Computed values

Calculations on tetragonal spinel ZnV₂O₄ with BEEF-vdW yield an electronic density of states near the Fermi level (within about 0.4 eV) of 0.592 states/eV per atom and a highest spin magnetic moment among all atomic sites of 1.621 Bohr magnetons. Measurements on ZnV2O4 (I41/amd) find an ordered moment of 0.65 μB (for V, 1.8 K, neutron powder diffraction).
With r2SCAN, we obtain for BaSrY2O5 [P-1] (P-1 order with 0% unlike pairs) a calculated bandgap energy of 3.6 eV.
With PBEsol, we obtain for Cd₂AuZn₃ [#166] (biaxially strained by +2% in the (0001) plane) a calculated bandgap energy of 0.0 eV.
Calculations on MgPb₃SnTe₅ [#166] (R3m configuration, 14% heteroatomic pairs) with r2SCAN yield a formation energy per atom of -0.5 eV per atom.
Calculations on Au₉CuAg₂ [#65] (pressure: 4 GPa) with PBEsol yield a calculated bandgap energy of 0.0 eV.
Calculations on SnSiO4 [P4122] with PBEsol+D3(BJ) yield an electron effective mass of 0.59 m_e.
Calculations on InGa2B2Bi5 [R3m] with MACE-MPA-0 (machine-learned potential) yield an arithmetic mean of the Voigt and Reuss shear moduli of 13.68 GPa, a modulus of elasticity (Hill average) of 37.10 GPa, a C11 of 55.06 GPa, a C12 of 25.77 GPa, a C13 of 39.44 GPa and a C33 of 91.80 GPa.
With PBEsol, we obtain for Fe5Pt4Ni [Pmmm] a formation energy per atom of -0.2 eV per atom.
Calculations on CrAg₅ [#65] (spin-parallel state) with LDA yield an electronic density of states near the Fermi level (within about 0.4 eV) of 0.427 states/eV per atom, a spin polarization P close to the Fermi level of 3.75 % and a highest spin magnetic moment among all atomic sites of 3.634 Bohr magnetons.
With PBEsol, we obtain for MgTiVO₄ [#8] (remark: not the ground state) a volume per atom of 10 Å^3/atom.
Calculations on Cd₅MgS₃Te₃ [#8] with MACE-MPA-0 (machine-learned potential) yield a formation energy per atom of -0.6 eV per atom.
With HSE06, we obtain for NiNb₂O₆ (nickel(II) niobate) [#136] a volume per atom of 11 Å^3/atom. Experimentally, NiNb2O6 (Pbcn) has a volume of 11.09 Å³/atom (diffraction).
Calculations on Sc₄ZrFe₅ [#123] (pressure: 2 GPa) with HSE06 yield a calculated bandgap energy of 0.0 eV.
With PBEsol, we obtain for Zr₃TiSb₂As₂ [#187] (P3m1 configuration, 15% heteroatomic pairs) a volume per atom of 21 Å^3/atom.
Calculations on Cu₄Al₂InBS₈ [#5] (biaxially strained by -0.5% in the (001) plane) with r2SCAN yield a volume per atom of 18 Å^3/atom.
With PET-OMat-S (machine-learned potential), we obtain for LiBa₂CuAs₂ [#187] a lowest zone-center optical phonon frequency (negative if imaginary) of 63.97 cm^-1.